Calculated properties

r²SCAN+U predicts that FeAl2(PO4)3 (space group P-1) has a largest local moment of 4.00 Bohr magnetons, a volume magnetization μ_0M of 0.00 T and an E(lowest non-FM order) − E(FM) of -4 meV per magnetic atom.

HSE06 hybrid DFT predicts that BaAuTiTaO6 (space group F-43m) has a calculated energy band gap of 2.07 eV.

r2SCAN meta-GGA predicts that the (118) surface plane of Hg2In4Sn3 (space group I4/mmm) has a surface energy σ of 0.30 J/m^2.

r²SCAN+rVV10 predicts that KLaSe2 (space group R-3m) has a total magnetic moment per atom of 0.00 μB per atom.

r²SCAN+U+rVV10 gives NiO2 (space group Fd-3m) a smallest vertical gap to the next band up among states near the conduction band edge of 0.00 eV, a smallest principal value of the conduction-band effective mass tensor of 0.92 m_0, an effective electron mass m_n* in the direction of largest mass of 0.92 m_0, a magnitude of the exchange splitting of the conduction band edge of 0.00 eV, an energy separation to the next conduction band at the CBM of 0.08 eV and a minimum energy spacing between the highest and second-highest valence bands near the band edge of 0.00 eV.

In the lab, YMg2 (P63/mmc) shows a volume of 25.47 Å³/atom (diffraction). r2SCAN meta-GGA predicts that YMg2 (space group I4/mmm) has a cell volume per atom of 26.0 Å3/atom.

r²SCAN+U gives Nb2VO4 (space group Pbcn) an E_form of -2.54 eV atom⁻¹.

r2SCAN meta-GGA gives chalcopyrite BeSiAs2 an E_form of -0.29 eV atom⁻¹.

r²SCAN+U gives ordered W0.5Mo0.5O2 (space group Cmmm) a volume magnetization μ_0M of 0.00 T and an E(lowest non-FM order) − E(FM) of -9 meV per magnetic atom.

HSE06 hybrid DFT gives ZnSnP2O7 (space group P-1) a cell volume per atom of 14.8 Å3/atom.

r²SCAN+rVV10 gives CsKSb (space group Pnma) a κ_L along a at 300 K (BTE, r2SCAN) of 0.38 W/(m K), a r2SCAN lattice thermal conductivity κ_L in the b direction at 300 K from the phonon Boltzmann equation of 0.43 W/(m K), a phonon thermal conductivity along the c axis at 300 K from r2SCAN Boltzmann transport calculations of 0.47 W/(m K), a thermal-conductivity-weighted median phonon mean free path at 300 K from r2SCAN BTE calculations of 14.6 nm, an isotope-pure κ_ph at T = 300 K, averaged over directions (BTE, r2SCAN) of 0.43 W/(m K) and a relative weight of four-phonon processes in the scattering of heat-conducting phonons at 300 K (r2SCAN Boltzmann transport) of 13.3 %.

Boltzmann equation in the hybrid HSE06, with Ge's mass set to 58.7 predicts that CaCo2GeO6 (space group C2/m) (temperature: 300, mass of: Ge, mass: 58.7) has a wave-like tunneling fraction of κ_L at 300 K from the HSE06 Boltzmann transport equation with one element's atomic mass altered of 1.00 %, a relative contribution of four-phonon processes to the scattering of heat-carrying modes at 300 K, from the HSE06 Boltzmann transport equation with the atomic mass of one element modified of 4.0 %, a MFP above which phonons carry half of the heat at 300 K (HSE06 Boltzmann transport, mass of one element altered) of 36.3 nm, a lattice thermal conductivity along the a axis at 300 K from the Boltzmann transport equation using HSE06, with the mass of one element altered of 31.93 W/(m K), a lattice thermal conductivity along the b axis at 300 K from the Boltzmann transport equation in HSE06 with the atomic mass of one element changed of 30.75 W/(m K) and a κ_ph parallel to c at 300 K from the Peierls–Boltzmann equation at the HSE06 level, with one element assigned a different mass of 8.74 W/(m K).

r²SCAN+rVV10 predicts that GeSb3O6 (space group P2_1) has a shear modulus μ of 28 GPa and a Young's modulus (Y) of 67 GPa.

r2SCAN meta-GGA gives the (1-10) surface plane of Li3Ni7TiO11 (space group P1) a surface energy σ of 1.30 J/m^2.

r2SCAN meta-GGA gives Ta5Nb4Ni28 (space group C2/m) a shear modulus μ of 98 GPa and a Young's modulus (Y) of 258 GPa.

r2SCAN meta-GGA gives ZnSc8Hf3Ti4N16 (space group R3m) a total magnetic moment per atom of 0.00 μB per atom.

r2SCAN meta-GGA predicts that Sc5TiB8O2 (space group P2/m) has an E_form of -1.54 eV atom⁻¹.

HSE06 with spin-orbit coupling where it matters, at 300 K predicts that YIn11N12 (space group Cmc21) has a density of states effective mass for electrons m_de with the HSE06 hybrid functional of 0.12 m_0.

Meep, on r²SCAN with the gap of G₀W₀@r²SCAN gives Tl2AgBrCl2 (space group Cmmm) (gap: G0W0, wavelength: 193, period: 100, width: 30, height: 150) an ER of the wire-grid polarizer (WGP) at 193 nm of 36.4 dB and an optical transmission through the wire-grid polarizer (WGP) at 193 nm of 24 %.

G₀W₀@r²SCAN, with spin-orbit coupling where it matters, at 300 K predicts that GeSiO4 (space group I-4) has a hole DOS effective mass (G0W0) of 15.97 m_0.

r²SCANh predicts that CdSn3GeTe2Se3 (space group P3m1) has a cell volume per atom of 29.4 Å3/atom.

r2SCAN meta-GGA gives Rb3AgAu3 (space group Imm2) an ω_p,mid/ω_p,max (principal values) of 0.43, a planar-surface α_s of 53 %, a localised surface plasmon Q factor (−ε_1/ε_2) for 1064 nm light of 0.79, a spectral reflectance at 1064 nm of 60 % and a 1064 nm reflectivity contrast between light polarizations of 45 points.

perturbation theory (r²SCAN) predicts that CuZn2Au3Si2Te8 (space group P-4) (temperature: 600, bands: hse06, carriers: holes, doping: 19) has an electronic dielectric constant supplied to AMSET of 13.6.

r2SCAN meta-GGA predicts that the (013) surface plane of Sc6Au5 (space group Immm) has a surface energy σ of 1.22 J/m^2.